DFT results

[PET-OMat-S (machine-learned potential)] T′-Pr2CuO4 (I4/mmm), +1.6% biaxial strain in the (001) plane: average volume per atom = 15 Å³ per atom [measured: unstrained Pr2CuO4 (I4/mmm): volume 13.69 Å³/atom (diffraction)]
[PET-OMAD-S (machine-learned potential)] In6Se7 (P21/m), +2% uniaxial strain along [100], other dimensions held: ΔE vs. the undeformed cell = 1.960 meV per atom, uniaxial stress σ (positive in tension) = 1.201 GPa